Computed values

crystal  space group  case  functional  remark  result  expt.
Sc6BiAs2Se3  C2/m  -  r2SCAN meta-GGA  -  mean distance between the bismuth site and the 6 closest atoms 2.888 Å  -
Lu2C3N6  R-3c  -  PET-MAD-S 1.6 (machine-learned potential)  -  average volume per atom 15.3 A^3/atom  volume = 15.13 Å³/atom (293 K, diffraction)
NaSbSe₃  C2/m, #12  -  PET-OMat-S (machine-learned potential)  -  average volume per atom 31.3 A^3/atom  -
In₆PSb₅  C222, #21  -  r2SCAN meta-GGA  -  E_form -0.25 eV per atom  -
TiWC  I41md  -  HSE06 hybrid DFT  -  average volume per atom 12.3 A^3/atom  -
InAl₄N₅  R3̄m, #166  at 4 GPa  DFT (PBEsol)  -  calculated band gap Eg 2.96 eV  Al0.8In0.2N (alloy, P63mc): band gap = 4.44 eV (film, in the basal plane, 300 K, spectroscopic ellipsometry)
Eu₄Pt  P2/m, #10  -  HSE06 hybrid DFT  -  DOS within ~0.2 eV of EF 0.615 states/eV per atom; spin polarization near the Fermi level 31.40 %; maximum spin magnetic moment on a single atom 6.991 μB  -
NbSiP  P4/nmm, #129  +4.5% [001]/[110] shear strain  PET-OMAD-S (machine-learned potential)  -  frequency of the lowest Γ-point optical mode (negative values denote imaginary frequencies) 144.2 1/cm  -
Ga₂Se₂Te  I4₁md, #109  -1% [001] uniaxial strain  DFT (PBEsol)  -  average volume per atom 28.0 A^3/atom  unstrained Ga2Se2Te (I41md): volume = 28.26 Å³/atom (diffraction)
Hf₂VSe₄Te₂  P3m1, #156  -  optB88-vdW  -  net spin moment 0.13 μB per atom  -
InGa6P5As2  R3m  -2.25% uniaxial strain along [11-20]  PET-OMat-S (machine-learned potential)  without LO-TO splitting  maximum zone-center phonon frequency (no LO-TO splitting) 365 1/cm  -
Ni₃Zn  Pm3̄m, #221  -  HSE06 hybrid DFT  -  DOS within ~0.2 eV of EF 0.422 states/eV per atom; spin polarization near the Fermi level -58.22 %; maximum spin magnetic moment on a single atom 0.593 μB  -
TiSiC₂  R3m, #160  at 12 GPa  DFT (PBEsol)  -  frequency of the lowest Γ-point optical mode (negative values denote imaginary frequencies) 152.4 1/cm  -
RbMgTeI  P3m1  -  DFT (PBEsol)  -  calculated smallest direct gap 2.414 eV  -
LiNaMoO₄  I4̄, #82  -  DD-r2SCANH  -  calculated smallest direct gap 8.594 eV  -
YCu₂Sn  Fm3̄m, #225  -  vdW-DF2  -  DOS within ~0.2 eV of EF 0.354 states/eV per atom; mean Fermi velocity ⟨vF⟩ 8.180 10⁵ m/s  -